First-principles data

compound  symmetry  system  method  remark  result  experiment
CsZn4BiAs2  P4/mmm  -  HISS  doubtful  calculated lowest direct bandgap 0.352 eV  -
Al3PAsSb  P3m1  +0.8% biaxial strain in the (11-20) plane  MS2  -  calculated lowest direct bandgap 1.188 eV  -
Mg5S4Te  I-4m2  +2.25% biaxial strain in the (001) plane, other dimensions held  mBEEF  -  calculated lowest direct bandgap 2.909 eV  -
Cs2AgYCl6  Fm-3m  cell parameters taken from Cs2AgSbCl6  mTASK  -  calculated lowest direct bandgap 5.707 eV  -
SiF3  Fm-3m  -  DD-RSH-CAM  -  calculated lowest direct bandgap 8.752 eV  -
γ-trisilicon tetranitride  Fd-3m  -  HSE06  -  calculated lowest direct bandgap 4.806 eV  band gap 4.8 eV (c (cubic))
Cd3Hg2Se3Te2  Cm  -  HSE06  -  calculated lowest direct bandgap 0.490 eV  -
CsNaOsO4  I-4  -  r2SCAN+D3(BJ)  -  calculated lowest direct bandgap 1.522 eV  -
ordered Mg0.6Zn0.4O  I4/mmm  -  HSE06  -  calculated lowest direct bandgap 4.871 eV  -
AuTlBr4  C2/m  -  CAM-B3LYP  -  calculated lowest direct bandgap 4.341 eV  -
zincblende beryllium monosulfide  -  (110) biaxial strain, ε = -0.75%  LDA  -  calculated lowest direct bandgap 5.430 eV  -
Rb2HgSe2  I4/mmm  cell parameters taken from K2HgSe2  r²SCAN  -  calculated lowest direct bandgap 1.995 eV  -
CsKSn2O3  C2  -  RS-DDH  -  calculated lowest direct bandgap 2.728 eV  -
SrGaAlTe4  P4/nbm  -  r2SCAN+D3(BJ)-ATM  -  calculated lowest direct bandgap 1.257 eV  -
CsSnSb  P3m1  -  PBEsol  -  calculated lowest direct bandgap 0.396 eV  -
RbBa2SbO  P4/mmm  -  PBEsol  doubtful: the gap is so narrow that the bands may be crossed or inverted  calculated lowest direct bandgap 0.096 eV  -
Ba2HfZrO6  P4/mmm  (001)-plane biaxial strain: -2.4%, cell clamped out of plane  HLE17  -  calculated lowest direct bandgap 3.895 eV  -
elemental selenium  P3121  -  HSE06+D3(BJ)  -  calculated lowest direct bandgap 1.231 eV  smallest direct gap 1.95 eV (at an unstated temperature)
ferroelectric orthorhombic hafnium(IV) oxide  -  uniaxial strain ∥ [001]: -4.5%  GW (G0W0 from r2SCAN)  -  calculated lowest direct bandgap 6.202 eV  unstrained HfO2 (phase not stated): smallest direct gap 5.9 eV
AlBSb2  P-4m2  -  LDA  doubtful: the gap is so narrow that the bands may be crossed or inverted  calculated lowest direct bandgap 0.109 eV  -
CdInGaSe2Te2  C2  uniaxial strain ∥ [001]: +1.2%  DSH  -  calculated lowest direct bandgap 2.055 eV  -
MgZn4SeTe4  R3m  -  r2SCANh  -  calculated lowest direct bandgap 1.831 eV  -
Cs3Au2I  Immm  -1% uniaxial strain along [001]  HSE06  -  calculated lowest direct bandgap 3.333 eV; ΔE vs. the undeformed cell 0.139 meV per atom; uniaxial tensile stress (negative in compression) -0.082 GPa  -
ordered Ge0.2Si0.8  I-4m2  at p = 0.5 GPa  HSE06  -  calculated lowest direct bandgap 1.047 eV  -
ScAg3As2O8  C2/m  +1% uniaxial strain along [010]  B3PW91  -  calculated lowest direct bandgap 3.114 eV  -
Sn4GeSe5  R-3m  -  GAM  doubtful: the gap is so narrow that the bands may be crossed or inverted  calculated lowest direct bandgap 0.023 eV  -
Ga2AlP2As  I-4m2  at p = 2 GPa  B3PW91  -  calculated lowest direct bandgap 2.699 eV  -
Rb2Mg2SbBi  P4mm  -  HSE06  -  calculated lowest direct bandgap 1.363 eV  -
Ba4PI4Br  C2/m  -1.6% biaxial strain in the (100) plane  revPBE0  -  calculated lowest direct bandgap 3.123 eV  -
MgCu2GeSe4  I-42m  +3% uniaxial strain along [001]  GW (G0W0 from HSE06)  -  calculated lowest direct bandgap 1.206 eV  -
potassium calcium bromide  Cmcm  (001) biaxial strain, ε = -2.25%  LDA (VWN)  -  calculated lowest direct bandgap 4.129 eV  -
KNaTl2I4  P2/m  uniaxial strain ∥ [100]: +1.5%  HSE06  -  calculated lowest direct bandgap 3.548 eV  -